Calculated properties

We ran DFT-PBE on orthorhombic LaFeO3 (Pnma) and found that its mean atomic volume is 12 Å3/atom. When LaFeO3 (Pnma) is measured, the volume is 12.14 Å³/atom (275 K, diffraction).
When Zn3In2S6 (P3m1) is calculated with vdW-DF2, the a is 4.007 Å and the unit cell dimension c is 18.994 Å. When it is measured, a = 3.87, c = 18.9 Å (X-ray diffraction).
We ran DFT-PBE on defect chalcopyrite ZnGa2S4 (I-4) and found that its calculated bandgap is 2.2 eV.
We ran HSE06+D3 on α-VIr (Cmmm) and found that its mean atomic volume is 13 Å3/atom. When it is measured, the volume is 13.67 Å³/atom (diffraction).
We ran BEEF-vdW on wolframite-type MnWO4 and found that its μ_spin(Mn) is 4.08 Bohr magnetons. When MnWO4 (P2/c) is measured, the ordered moment is 4.5 μB (wolframite, monoclinic P2/c, for Mn, 9 K, neutron diffraction).
We ran LAK on Nd3Te4 (I-43d) (remark: 4f moments left out) and found that its total magnetic moment per atom is 0.0 μ_B/atom.
When Ni2NbAl (Fm-3m) is calculated with BEEF-vdW, the mean atomic volume is 14 Å3/atom.
When KCu4AsS4 (P21) is calculated with PBE0, the calculated bandgap is 3.2 eV.
We ran PET-OMat, Reuss's bound at 300 K, on a structure that the potential relaxed and DFT didn't on Cr2AlC MAX phase and found that its bulk elastic modulus is 164 GPa. Experimentally, Cr2AlC (P63/mmc) has a bulk modulus of 165 GPa (MAX phase).
We ran PBEsol+U on Ba3NiSb2O9 (P63mc) (on the r2SCAN structure) (remark: on the structure from r²SCAN, of the electrons alone, at long wavelengths) and found that its refractive index is 2.19 and its birefringence magnitude is 0.0518.
We ran rVV10 on alpha-USi2 and found that its ΔE_f is -0.3 eV/atom. In experiments on it, the formation enthalpy is -131 kJ/mol (direct-reaction calorimetry).
When rhombohedral Bi is calculated with revPBE, Reuss's bound, as under hydrostatic pressure, the bulk elastic modulus is 19 GPa. In the lab, it shows a bulk modulus of 30.8 GPa (295 K, measured on polycrystal).
We ran optB86b-vdW on MoSi2-type Hf2Cu (I4/mmm) and found that its ΔE_f is -0.2 eV/atom.
When C15 LaRu2 is calculated with B3LYP, the ΔE_f is -0.2 eV/atom.
When RbY(TeO3)2 (Pnma) is calculated with r2SCANh, the ΔE_f is -2.0 eV/atom.
When UB4 (P4/mbm) is calculated with DFT-PBE, the mean atomic volume is 10 Å3/atom. Experimentally, it has a volume of 9.97 Å³/atom (diffraction).
We ran HSE06+D3 on defect chalcopyrite HgGa2Se4 (I-4) and found that its a is 5.679 Å and its unit cell dimension c is 10.716 Å. Experimentally, it has a = 5.715, c = 10.78 Å (defect chalcopyrite, 298 K).
When SmPd2Al3 (P6/mmm) is calculated with revPBE, the mean atomic volume is 18 Å3/atom. Experiment gives it a volume of 17.76 Å³/atom (diffraction).
We ran vdW-DF3-opt2 on 1T-CrTe2 and found that its a is 3.795 Å and its unit cell dimension c is 6.046 Å. Experiment gives it a = 3.79, c = 6.1 Å (1T, quoted from earlier experiment).
We ran HSE06, corrected for spin-orbit coupling on antimonselite (Sb2Se3) and found that its calculated bandgap is 1.4 eV. Experiment gives it a band gap of 1.2 eV (orthorhombic).
When Heusler Pd2HfIn is calculated with PBE0, the total magnetic moment per atom is 0.0 μ_B/atom.
We ran r2SCAN+D3 on CsNbB2O6 (Pmn2_1) and found that its mean atomic volume is 15 Å3/atom. When it is measured, the volume is 14.58 Å³/atom (diffraction).
We ran vdW-DF2 on Li2ZnSnSe4 (Pc) and found that its calculated bandgap is 1.1 eV. Experimentally, Li2ZnSnSe4 (Pc) has a band gap of 2.0 eV (powder, diffuse reflectance).
We ran B3LYP on Ca3ZrSi2O9 (P2_1/c) and found that its a is 7.409 Å, its length of lattice vector b is 10.316 Å, its unit cell dimension c is 10.495 Å and its β is 91.06 deg.
We ran r2SCAN+rVV10 on Cs4Ge(P2Se6)2 (Pca2_1) and found that its calculated smallest valence-to-conduction band separation at the same k-point is 1.56 eV.
We ran RPBE on stannite Cu2CdSnSe4 (I-42m) and found that its ΔE_f is -0.3 eV/atom.
When Ni2Si (Pnma) is calculated with revPBE+D3, the a is 4.866 Å, the length of lattice vector b is 3.686 Å and the unit cell dimension c is 6.973 Å. Measurements on it find a = 4.992 Å (orthorhombic Pnma, Pnma setting, diffraction, on the paper's own axes).
We ran r2SCAN+rVV10, corrected for spin-orbit coupling on α-Ta5Si3 (I4/mcm) and found that its ΔE_f is -0.7 eV/atom. In experiments on it, the formation enthalpy is -335 kJ/mol (298 K).
We ran r2SCAN+D3 on beta-Mo2N and found that its μ_spin(Mo) is 0.00 Bohr magnetons.
When CuNb3O8 (P2_1/c) is calculated with DFT-HSE06, the mean atomic volume is 12 Å3/atom. As measured, it has a volume of 11.67 Å³/atom (diffraction).
When spinel CdIn2O4 (Fd-3m) (on the r2SCAN structure) is calculated with DD-RSH-CAM with spin-orbit coupling, the calculated bandgap is 3.6 eV.
When blythite (Mn5Si3O12) is calculated with HSEsol, the bulk elastic modulus is 161 GPa. As measured, Mn5Si3O12 (Ia-3d) has a bulk modulus of 151.6 GPa (garnet (blythite), isothermal, high-pressure X-ray diffraction).